Q: What does PET-OMat-S (machine-learned potential) give for In4Sn3 [R-3m] (remark: doubtful: it relaxed to a cell whose proportions differ from the given one's by over 8%)?
A: The cell volume per atom is 29.2 A^3/atom.

Task: estimate the TM result for Pb3In2O6 [I4/mmm].
Answer: cell volume per atom 16.1 A^3/atom

Q: What does DFT-PBEsol give for Ta2FeSi2 [P4/mbm] (at 2 GPa)?
A: The cell volume per atom is 13.9 A^3/atom.

Q: What does rev-vdW-DF2 give for KSbI4 [C2/m]?
A: The cell volume per atom is 42.6 A^3/atom.

Q: What does EAM (force field) give for Ni4Pt4Cu [I4/mmm] (-3% biaxial strain in the (110) plane)?
A: The cell volume per atom is 12.2 A^3/atom.

Q: What does DFT-PBEsol give for FeIrPt6 [I4/mmm, tetragonal]?
A: The cell volume per atom is 14.5 A^3/atom.

Q: What does DFT-PBEsol give for Mn4NiIr3 [I4/mmm]?
A: The cell volume per atom is 13.1 A^3/atom.

Q: What does DFT-r2SCAN give for Ti5Te4 [I4/m] (-2% uniaxial strain along [110])?
A: The cell volume per atom is 21.5 A^3/atom.
As measured, unstrained Ti5Te4 (I4/m) has a volume of 21.65 Å³/atom (diffraction).

Task: estimate the DFT-r2SCAN result for Ga2InN6Sb3 [Amm2, orthorhombic].
Answer: cell volume per atom 15.4 A^3/atom

Task: estimate the optB88-vdW result for BaGe2IrPb [I4mm, tetragonal].
Answer: cell volume per atom 24.8 A^3/atom

Q: What does PET-OMAD-S (machine-learned potential) give for PbHg2SeTe2 [P3m1] (at 2 GPa)?
A: The cell volume per atom is 34.1 A^3/atom.

Task: estimate the DFT-HSE06 result for N2Se2Sr5 [C2/m, monoclinic] (at 8 GPa).
Answer: cell volume per atom 23.1 A^3/atom

Q: What does PET-OMat-S (machine-learned potential) give for CdFeIn5 [Ama2, orthorhombic]?
A: The cell volume per atom is 22.8 A^3/atom.

Q: What does GFN1-xTB (tight binding) give for As4BGa3 [Cm, monoclinic]?
A: The cell volume per atom is 21.0 A^3/atom.

Task: estimate the rMS-RPBEl result for MnNi4Y [F-43m, cubic].
Answer: cell volume per atom 13.7 A^3/atom

Task: estimate the DFT (LDA) result for orthorhombic HgO (remark: doubtful: it relaxed to a cell whose proportions differ from the given one's by over 8%).
Answer: cell volume per atom 14.3 A^3/atom
As measured, it has a volume of 16.07 Å³/atom (diffraction).